Computed values

PBEsol gives NaIn (space group Fd-3m) (+1.2% biaxial strain in the (001) plane) (remark: without LO-TO splitting) an ω_max(Γ) of 172 cm^-1.
LDA gives half-Heusler MgCuBi (space group F-43m) (remark: without LO-TO splitting) an ω_max(Γ) of 200 cm^-1.
PBEsol predicts that intermetallic TiRhIrAl (space group P4mm, tetragonal) (remark: without LO-TO splitting) has an ω_max(Γ) of 365 cm^-1.
PBEsol predicts that KYTe₂ (potassium yttrium telluride) (space group R-3m, rhombohedral) (remark: without LO-TO splitting) has an ω_max(Γ) of 184 cm^-1.
PET-OMat-S (machine-learned potential) gives intermetallic IrRhCu₂ (space group P3m1, trigonal) (remark: without LO-TO splitting) an ω_max(Γ) of 242 cm^-1.
PBEsol gives Al₃NAs₂ (space group I-4m2, tetragonal) (remark: without LO-TO splitting) an ω_max(Γ) of 486 cm^-1.
PBEsol gives CdZnSe₂ (cadmium zinc selenide) (space group R3m, rhombohedral) (remark: without LO-TO splitting) an ω_max(Γ) of 211 cm^-1.
PET-MAD-S 1.6 (machine-learned potential) predicts that Pb₂ZnSe₂Te (space group I4/mmm, tetragonal) (remark: without LO-TO splitting) has an ω_max(Γ) of 147 cm^-1.
In experiments on unstrained GaSb (zinc blende, F-43m), the highest zone-centre phonon is 225.6 cm⁻¹ (Raman scattering). PBEsol gives zinc-blende GaSb (-2% isotropic strain within the (001) plane) (remark: without LO-TO splitting) an ω_max(Γ) of 227 cm^-1.
PBEsol gives GaAl₃N₄ (gallium aluminum nitride) (space group P-4m2, tetragonal) (uniaxially strained by +3% along [001], zero transverse strain) (remark: without LO-TO splitting) an ω_max(Γ) of 797 cm^-1.
r²SCAN predicts that intermetallic PtAlCu₂ (space group I-4m2, tetragonal) (remark: without LO-TO splitting) has an ω_max(Γ) of 287 cm^-1.
MACE-MPA-0 (machine-learned potential) predicts that HfTaSi (hafnium tantalum silicide) (space group Ima2, orthorhombic) (remark: without LO-TO splitting) has an ω_max(Γ) of 304 cm^-1.
PBEsol predicts that AlBP₂ (space group R3m, rhombohedral) (+1% uniaxial strain parallel to [11-20]) (remark: without LO-TO splitting) has an ω_max(Γ) of 706 cm^-1.
In the lab, KF (Fm-3m) shows a highest zone-centre phonon of 185.8 cm⁻¹. PET-OMAD-S (machine-learned potential) gives carobbiite (KF) (remark: without LO-TO splitting) an ω_max(Γ) of 175 cm^-1.
PET-MAD-S 1.6+D3(BJ) (machine-learned potential) gives CdCl₂ (cadmium chloride) (space group R-3m, rhombohedral) (+2.4% uniaxial strain parallel to [11-20]) (remark: without LO-TO splitting) an ω_max(Γ) of 233 cm^-1.
PET-MAD-S 1.6 (machine-learned potential) gives VTiC (vanadium titanium carbide) (space group R3m, rhombohedral) (remark: without LO-TO splitting) an ω_max(Γ) of 682 cm^-1.